DFT results

low cristobalite (silica)
functional: LDA
hole eff. mass (directional harmonic avg.): 1.899 mₑ

hexagonal cadmium telluride [P63mc], +1.5% uniaxial strain parallel to [1-100]
functional: r2SCAN
volume per atom: 35.5 Å³ per atom
lab value: unstrained CdTe (F-43m): volume 34.01 Å³/atom (diffraction)

Co1 H6 Sc1 V2 [Amm2]
functional: PBE
theoretical Eg: 0.00 eV

V2MoO8, sheet, +1% uniaxial strain along a shortest lattice vector, other dimensions held
functional: PBEsol
remark: doubtful
E_vac − E_VBM: 8.22 eV

nickel oxide, two-dimensional structure
functional: PBE
magnetic moment: 0.55 μB/atom

ordered W0.5Mo0.5SSe [P-6m2], +3.6% (0001) biaxial strain, out-of-plane dimension fixed
functional: PBE+D3(BJ)
remark: without LO-TO splitting
highest optical phonon frequency at Γ: 433 cm⁻¹

Ga2 In3 N1 Sb4 [R3m]
functional: PET-OMAD-S (machine-learned potential)
remark: without LO-TO splitting
highest optical phonon frequency at Γ: 566 cm⁻¹

C1b MnPtSn
functional: LAK
electronic density of states near the Fermi level (within about 0.2 eV): 0.467 states/eV per atom
average Fermi velocity: 7.254 10⁵ m/s
spin polarization near the Fermi level: -14.30 %
maximum site-projected spin moment: 4.002 Bohr magnetons
lab value: ordered moment 3.52 μB (cubic half-Heusler, for Mn, 2 K, powder neutron diffraction)

C11b tungsten disilicide
functional: PBEsol+SOC
electronic density of states near the Fermi level (within about 0.2 eV): 0.085 states/eV per atom

Pt1 S1 Se1, two-dimensional structure, -0.8% in-plane biaxial strain
functional: SevenNet-0 (machine-learned potential)
remark: without LO-TO splitting
highest optical phonon frequency at Γ: 270 cm⁻¹

Pd2GeSi [P21/m]
functional: MS2
remark: doubtful: it includes the strain energy of another functional's geometry
E_f: -0.48 eV/atom

L12 LiAl3, +1.5% uniaxial strain parallel to [111]
functional: LDA
lowest zone-centre optic mode frequency (negative when imaginary): 212.8 cm⁻¹

Al1 Fe1 O3 [R32]
functional: PBEsol
magnetic moment: 0.00 μB/atom
lab value: Al1 Fe1 O3 (orthorhombic, Pna21): saturation moment per atom 0.08 μB (powder, approximate, spontaneous magnetization per Fe)

Be12 Ti1 [I4/mmm]
functional: PET-OMat-S (machine-learned potential)
volume per atom: 8.6 Å³ per atom

Ni1 Pd2 Pt1 Si4 [Pm], at 1.5 gigapascals
functional: PET-MAD-S 1.6 (machine-learned potential)
volume per atom: 14.0 Å³ per atom

GaAlO3 [R3m], -1% uniaxial strain along [1-100]
functional: PBE+D3(BJ)
a-axis lattice constant: 2.999 Å
unit-cell edge length c: 19.86 Å
density ρ: 4.629 g/cm^3
mean nearest-neighbor separation: 1.853 Å
minimum first-shell distance around Ga: 1.837 Å
maximum first-shell bond length around gallium: 1.839 Å

cubic antimony trioxide
functional: r2SCAN+D3(BJ)
a-axis lattice constant: 11.06 Å
density ρ: 5.726 g/cm^3
lab value: a = 11.14 Å (senarmontite), density 5.5837 g/cm³ (senarmontite, cubic, 299 K, X-ray density)

ordered Na0.5Li0.5Ta0.5Nb0.5O3 [R3]
functional: SevenNet-l3i5+D3(BJ) (machine-learned potential)
remark: without LO-TO splitting
highest optical phonon frequency at Γ: 767 cm⁻¹

ordered CeCl1.5Br1.5 [Pm], -2.4% uniaxial strain parallel to [010]
functional: PET-OMat-S (machine-learned potential)
energy difference ΔE with respect to the unstrained lattice: 1.297 meV/atom
stress along the uniaxial loading direction (positive for tension): -0.586 GPa

Sr2ZrTiO6 [Amm2], started as Amm2
functional: MACE-MPA-0 (machine-learned potential)
remark: without LO-TO splitting
highest optical phonon frequency at Γ: 770 cm⁻¹

ordered MoS0.5Se1.5, two-dimensional structure, uniaxially strained by +2% along a shortest lattice vector
functional: GFN1-xTB (tight binding)
energy difference ΔE with respect to the unstrained lattice: 2.870 meV/atom
uniaxial stress as force per unit width (positive for tension): 1.392 N/m

Hf1 S4 Se2 Sn2, two-dimensional structure, -2.4% in-plane biaxial strain
functional: PBEsol
remark: doubtful
electron affinity (EA): 5.70 eV

Hf1 O8 Sn3 [I-42m], fixed HfZr3O8 cell
functional: PBEsol
remark: doubtful
hole eff. mass (directional harmonic avg.): 3.065 mₑ

Ge1 Ta1 [F-43m]
functional: r2SCAN+rVV10
electronic density of states near the Fermi level (within about 0.2 eV): 0.691 states/eV per atom
average Fermi velocity: 4.290 10⁵ m/s